{"compound": "CePdTl", "space_group": "P6̄2m", "method": "r2SCAN meta-GGA", "calculated band gap [eV]": 0.00}
{"compound": "InAlN (50% In)", "space_group": "P6₃mc", "system": "random substitutional alloy", "method": "HSE06 hybrid DFT", "calculated band gap [eV]": 2.46, "measured": "In0.5Al0.5N (alloy, wurtzite, P63mc): optical gap = 2.56 eV (film, sputtered on sapphire, degenerate n-type 10^20-10^21 cm-3, Burstein-Moss shifted)"}
{"compound": "Sn0.857Nb0.143Se2", "space_group": "P-3m1", "system": "random alloy", "method": "HSE06 hybrid DFT", "calculated band gap [eV]": 0.53}
{"compound": "GeSnSe (37.5% Ge)", "space_group": "Pnma", "system": "random substitutional alloy", "method": "HSE06 hybrid DFT", "calculated band gap [eV]": 1.19}
{"compound": "Al₀.₉₆₉B₀.₀₃₁As", "space_group": "F4̄3m", "system": "random substitutional alloy", "method": "HSE06 hybrid DFT", "calculated band gap [eV]": 2.05}
{"compound": "Sn0.743Sr0.257Te", "space_group": "Fm-3m", "system": "random alloy", "method": "HSE06 hybrid DFT", "calculated band gap [eV]": 1.14}
{"compound": "Y₀.₃₅Sc₀.₆₅VO₄", "space_group": "I4₁/a", "system": "random substitutional alloy", "method": "HSE06 hybrid DFT", "calculated band gap [eV]": 4.14}
{"compound": "Bi2Fe2Al2O9", "space_group": "Pbam", "system": "random alloy", "method": "HSE06 hybrid DFT", "calculated band gap [eV]": 3.76}
{"compound": "Sr(O₀.₇₅N₀.₂₅)₂", "space_group": "I4/mmm", "system": "random substitutional alloy", "method": "HSE06 hybrid DFT", "calculated band gap [eV]": 1.08}
{"compound": "Ni₀.₅Fe₀.₅Ta₂O₆", "space_group": "P4₂/mnm", "system": "random substitutional alloy", "method": "HSE06 hybrid DFT", "calculated band gap [eV]": 2.58}
{"compound": "ZnO₀.₉₃₈Te₀.₀₆₂", "space_group": "P6₃mc", "system": "random substitutional alloy", "method": "HSE06 hybrid DFT", "calculated band gap [eV]": 0.95}
{"compound": "Ba(Y₀.₂₅La₀.₇₅)₂PdO₅", "space_group": "P4/mbm", "system": "random substitutional alloy", "method": "HSE06 hybrid DFT", "calculated band gap [eV]": 4.17}
{"compound": "ZnSi₀.₁₂₅Ge₀.₈₇₅N₂", "space_group": "Pna2₁", "system": "random substitutional alloy", "method": "HSE06 hybrid DFT", "calculated band gap [eV]": 3.46}
{"compound": "NiZnP2O7", "space_group": "C2/m", "system": "random alloy", "method": "HSE06 hybrid DFT", "calculated band gap [eV]": 5.25}
{"compound": "monoclinic copper germanium sulfide", "method": "r2SCAN meta-GGA", "calculated band gap [eV]": 0.43, "measured": "band gap = 1.59 eV (exciton photoluminescence)"}
{"compound": "Lu2Ru1.25Ti0.75O7", "space_group": "Fd-3m", "system": "random alloy", "method": "HSE06 hybrid DFT", "calculated band gap [eV]": 1.83}
{"compound": "Sr₀.₂₅Ca₀.₇₅WO₄", "space_group": "I4₁/a", "system": "random substitutional alloy", "method": "HSE06 hybrid DFT", "calculated band gap [eV]": 5.79}
{"compound": "(Ta₀.₂₅Nb₀.₇₅)₂O₅", "space_group": "C2/c", "system": "random substitutional alloy", "method": "HSE06 hybrid DFT", "calculated band gap [eV]": 4.18}
{"compound": "(Sr₀.₃₇₅Ca₀.₆₂₅)₂SiO₄", "space_group": "P2₁/c", "system": "random substitutional alloy", "method": "HSE06 hybrid DFT", "calculated band gap [eV]": 6.38}
{"compound": "Cu₀.₅Ag₀.₅AlSe₂", "space_group": "I4̄2d", "system": "random substitutional alloy", "method": "HSE06 hybrid DFT", "calculated band gap [eV]": 2.20}
{"compound": "PdAu₂F₈", "space_group": "P2₁/c", "method": "r2SCAN meta-GGA", "calculated band gap [eV]": 1.72}
{"compound": "Y₀.₇₃₈La₀.₂₆₂OF", "space_group": "P4/nmm", "system": "random substitutional alloy", "method": "HSE06 hybrid DFT", "calculated band gap [eV]": 6.28}
{"compound": "In₀.₈₆₇Bi₀.₁₃₃N", "space_group": "P6₃mc", "system": "random substitutional alloy", "method": "HSE06 hybrid DFT", "remark": "The cell didn't keep the structure that is given, since its atoms moved up to 1.4 Å from their sites, so its values are those of a distorted form", "calculated band gap [eV]": 0.65}
{"compound": "HgZnSe (88.6% Hg)", "space_group": "F4̄3m", "system": "random substitutional alloy", "method": "HSE06 hybrid DFT", "calculated band gap [eV]": 0.06}
{"compound": "Cu₀.₉Ag₀.₁InTe₂", "space_group": "I4̄2d", "system": "random substitutional alloy", "method": "HSE06 hybrid DFT", "calculated band gap [eV]": 1.01}
{"compound": "Ba₂LaNb₀.₇₅Bi₀.₂₅O₆", "space_group": "C2/m", "system": "random substitutional alloy", "method": "HSE06 hybrid DFT", "calculated band gap [eV]": 4.04}
{"compound": "Gd₂Si₀.₂₅Ge₀.₇₅O₅", "space_group": "P2₁/c", "system": "random substitutional alloy", "method": "HSE06 hybrid DFT", "calculated band gap [eV]": 5.81}
{"compound": "(Y₀.₃₇₅La₀.₆₂₅)₂O₃", "space_group": "Ia3̄", "system": "random substitutional alloy", "method": "HSE06 hybrid DFT", "calculated band gap [eV]": 5.04}
{"compound": "Ba₃V₀.₅P₁.₅O₈", "space_group": "R3̄m", "system": "random substitutional alloy", "method": "HSE06 hybrid DFT", "calculated band gap [eV]": 5.41}
{"compound": "YV₀.₂₅Al₀.₇₅O₃", "space_group": "Pnma", "system": "random substitutional alloy", "method": "HSE06 hybrid DFT", "calculated band gap [eV]": 2.94}
{"compound": "Bi₄Te₂.₂₅Se₀.₇₅", "space_group": "R3̄m", "system": "random substitutional alloy", "method": "HSE06 hybrid DFT", "calculated band gap [eV]": 0.00}
{"compound": "Cd0.233Mg0.767CN2", "space_group": "R-3m", "system": "random alloy", "method": "HSE06 hybrid DFT", "calculated band gap [eV]": 4.46}